According to GGA-PBEsol, CrP2 in No. 191 (remark: not the ground state) has a density of states within about 0.2 eV of the Fermi level of 0.985 states/eV per atom, a mean Fermi velocity of 3.814 10⁵ m/s, a spin polarisation near the Fermi level of 42.37 %, an elastic constant C11 of 112.0 GPa, an elastic constant C12 of 153.6 GPa and an elastic constant C13 of 45.59 GPa.

At the WC level, KAgWCl6 in No. 216 shows a density of states within about 0.2 eV of the Fermi level of 0.798 states/eV per atom.

According to GGA-PBE, Ni4PdCuSn2 in R-3m has a density of states within about 0.2 eV of the Fermi level of 0.550 states/eV per atom.

At the GGA-PBE level, LuYIn4Ga2 in No. 25 ((001) plane strained biaxially by +3%, remaining dimensions unchanged) shows a density of states within about 0.2 eV of the Fermi level of 0.415 states/eV per atom.

According to WC, FeCoPtNi in No. 47 (at a pressure of 1.5 GPa) has a density of states within about 0.2 eV of the Fermi level of 0.705 states/eV per atom, a spin polarisation near the Fermi level of -50.46 % and a largest spin moment on one atom of 2.841 μB.

According to GGA-PBE, AlSb2BiTe5 in P3m1 (remark: doubtful) has a density of states within about 0.2 eV of the Fermi level of 0.138 states/eV per atom.

At the GGA-PBE level, Ag2CuSn in No. 25 (biaxial ε∥ = +1%, (010) plane) shows a density of states within about 0.2 eV of the Fermi level of 0.281 states/eV per atom and a mean in-plane stress, positive in tension of 1.139 GPa.

At the vdW-DF-cx level, Co2NiCu in No. 44 (+3.6% shear, axes [100] and [010]) shows a density of states within about 0.2 eV of the Fermi level of 1.100 states/eV per atom, a mean Fermi velocity of 2.526 10⁵ m/s, a spin polarisation near the Fermi level of -70.35 % and a largest spin moment on one atom of 1.576 μB.

According to GGA-PBEsol, CrB-type YSi has a density of states within about 0.2 eV of the Fermi level of 0.534 states/eV per atom, a mean Fermi velocity of 4.295 10⁵ m/s, a Drude plasma energy (mean over directions) of 3.720 eV and a resistivity times mean free path, ρλ (mean over directions) of 17.04 10⁻¹⁶ Ω m².

According to r²SCAN, PtNi3Ge2Si2 in Pm (+1% uniaxial strain along [001]) has a density of states within about 0.2 eV of the Fermi level of 0.288 states/eV per atom.

At the GGA-PBE level, Ni2AuAlSb2 in No. 160 (biaxial ε∥ = -1.2%, (0001) plane) shows a density of states within about 0.2 eV of the Fermi level of 0.394 states/eV per atom.

According to GGA-PBE, HfAl in No. 187 has a density of states within about 0.2 eV of the Fermi level of 1.091 states/eV per atom and a mean Fermi velocity of 3.782 10⁵ m/s.

At the GGA-PBEsol level, PtGe in No. 186 shows a density of states within about 0.2 eV of the Fermi level of 0.402 states/eV per atom.

At the GGA-PBE level, Cs2AuLuI6 in No. 123 (remark: doubtful: the k-mesh, or the interpolation on it, may be too coarse) shows a density of states within about 0.2 eV of the Fermi level of 0.068 states/eV per atom.

According to LDA (VWN), marcasite-type CrSb2 (remark: not the ground state) has a density of states within about 0.2 eV of the Fermi level of 0.589 states/eV per atom, a spin polarisation near the Fermi level of -95.97 % and a largest spin moment on one atom of 1.949 μB. Measurements on CrSb2 (Pnnm) find an ordered moment of 1.94 μB (marcasite, for Cr, neutron diffraction).

At the r²SCAN level, W2AlN3 in No. 187 shows a density of states within about 0.2 eV of the Fermi level of 0.269 states/eV per atom.

According to GGA-PBEsol, TaWTi in No. 156 has a density of states within about 0.2 eV of the Fermi level of 1.305 states/eV per atom and a mean Fermi velocity of 2.943 10⁵ m/s.

According to LDA, 1T'-TaTe2 in C2/m (+2.4% biaxial strain in the (001) plane, other dimensions held) has a density of states within about 0.2 eV of the Fermi level of 0.410 states/eV per atom.

According to GFN1-xTB (tight binding), 15R-SiC (remark: doubtful: it relaxed to a cell whose proportions differ from the given one's by over 8%) has a density of states within about 0.2 eV of the Fermi level of 0.199 states/eV per atom.

At the GGA-PBE level, LiY3Pd2Cd2 in No. 166 shows a density of states within about 0.2 eV of the Fermi level of 0.856 states/eV per atom.

According to LDA (VWN), wüstite (FeO) has a density of states within about 0.2 eV of the Fermi level of 0.699 states/eV per atom, a spin polarisation near the Fermi level of -94.41 % and a largest spin moment on one atom of 3.572 μB. Experiment gives FeO (Fm-3m) an ordered moment of 4.03 μB (for Fe, for the composition Fe₀.₉₉O, at 8 K, by neutron diffraction, on a powder).

According to LAK, PtMn3 in No. 221 (at the lattice parameters of PtNi3) has a density of states within about 0.2 eV of the Fermi level of 0.689 states/eV per atom, a spin polarisation near the Fermi level of -34.87 % and a largest spin moment on one atom of 3.687 μB. Experiment gives PtMn3 (Pm-3m) an ordered moment of 3 μB (for Mn, give or take 0.3, at 77 K, by neutron diffraction, on a powder).

According to r2SCAN+rVV10, AuNbCSn in No. 156 (at a pressure of 0.5 GPa) (remark: doubtful) has a density of states within about 0.2 eV of the Fermi level of 0.499 states/eV per atom.

At the PBE+D3 level, In2SbBr in No. 187 (at a pressure of 1.5 GPa) shows a density of states within about 0.2 eV of the Fermi level of 0.329 states/eV per atom.